Ti4NbMoNi2 (P4/mmm) by SevenNet-l3i5 (machine-learned potential) -> cell volume per atom 15 Å³/atom
C6H3F3 (C2/c, monoclinic), at 1 GPa by rVV10 -> cell volume per atom 10 Å³/atom [experiment: C6H3F3 (C2/c) at ambient pressure: volume 11.65 Å³/atom (233 K, diffraction)]